Crystal & Symmetry & observed & Method & Remark & Result \\
\hline
Ba2GdInSe5 & Cmc21 & - & HSE06 & in its own antiferromagnetic order & net spin moment 0.00 Bohr magnetons per atom \\
neodymium(III) telluride (Nd$_{2}$Te$_{3}$) & Pnma, no. 62 & Nd2Te3 (phase not stated): formation enthalpy -190 kcal/mol (298 K) & optB88-vdW & - & heat of formation -1.52 eV/atom \\
cubic scandia & - & volume 11.96 Å³/atom (diffraction) & PBEsol & - & V/N 11.7 Å3/atom \\
pyrope garnet Mg$_{3}$Al$_{2}$Si$_{3}$O$_{12}$ & - & shear modulus 90 GPa (garnet), Poisson's ratio 0.28 (pyrope garnet), C11 295 GPa (pyrope, garnet, single crystal, 298 K), C12 111.1 GPa (pyrope, garnet, single crystal, 298 K) & r2SCAN+D3 & - & orientation-averaged shear modulus G 97.0 GPa; Young's modulus (isotropic average) 247 GPa; ν$_{iso}$ 0.271; c$_{11}$ 310 GPa; c$_{12}$ 114 GPa; c$_{13}$ 114 GPa \\